Computed values

crystal & space group & system & expt. & theory & remark & result \\
\hline
TaMo15 & Pm-3m & +1.5% biaxial strain in the (001) plane, other dimensions held & - & HSE06 & - & calculated band gap 0.00 eV \\
WPo3Se8 & R-3m & - & - & rMS-RPBEl & doubtful: it includes the strain energy of another functional's geometry & formation energy 0.00 eV/atom \\
BaCdPCl & R3m & - & - & r²SCAN & - & elastic constant C13 8.87 GPa; elastic constant C33 18.59 GPa; elastic constant C44 1.35 GPa; Poisson's ratio (Hill average) 0.344 \\
Cs$_{2}$InSb & P2$_{1}$/m & uniaxial strain ε = -1% along [010] & - & PBEsol & - & energy relative to the unstrained cell 0.391 meV/atom; uniaxial stress, positive in tension -0.268 GPa \\
ZrPo & P63/mmc & +1.5% uniaxial strain along [1-100] & - & MS1 & - & density of states within about 0.2 eV of the Fermi level 0.310 states/eV per atom; energy relative to the unstrained cell 1.357 meV/atom; uniaxial stress, positive in tension 1.226 GPa \\
MoSeTe & P63mc & - & - & r2SCAN+D3(BJ) & - & volume 22.8 Å³/atom \\
AgCuIn & P-6m2 & - & - & r2SCAN+rVV10 & - & density of states within about 0.4 eV of the Fermi level 0.226 states/eV per atom \\
TaRuNiSi3 & R3m & - & - & r²SCAN & - & density of states within about 0.2 eV of the Fermi level 0.360 states/eV per atom \\
In$_{5}$AlP$_{4}$As$_{2}$ & P3m1 & - & - & r²SCAN & - & volume 25.7 Å³/atom \\
InGa$_{4}$AlN$_{6}$ & Pmm2 & - & - & HSE06 & - & density 5.914 g/cm³; mean distance to the nearest neighbour 1.955 Å; lattice constant a 3.215 Å; lattice constant b 3.216 Å; lattice constant c 13.71 Å; mean distance from the N site to its 4 nearest neighbours 1.974 Å \\
HfNb$_{2}$TiO$_{8}$ & P2/m & - & - & HSE06 & - & largest spin moment on one atom 0.804 μB \\
Rb4KNaLi2Te4 & I-42m & on the lattice of Rb4NaAgLi2Te4 & - & TPSSh & - & calculated smallest direct gap 3.194 eV \\
NbRuIrCu & Pmmm & (001) biaxial strain, ε = +2.4% & - & revTPSS & - & volume 14.4 Å³/atom \\
Sr$_{2}$Ba$_{2}$SiGe & Imma & - & - & PBEsol & - & density 4.308 g/cm³; mean distance to the nearest neighbour 3.141 Å; lattice constant a 7.120 Å; lattice constant b 7.122 Å; lattice constant c 16.74 Å; mean distance from the Ba site to its 4 nearest neighbours 3.299 Å \\
SrMn$_{2}$Te$_{3}$ & P-3m1 & - & - & r2SCAN+SOC & not the ground state & net magnetic moment 1.67 μB/atom \\
stannite-type Cu$_{2}$HgGeS$_{4}$ & - & - & volume 19.84 Å³/atom (diffraction) & PBEsol & - & volume 19.5 Å³/atom \\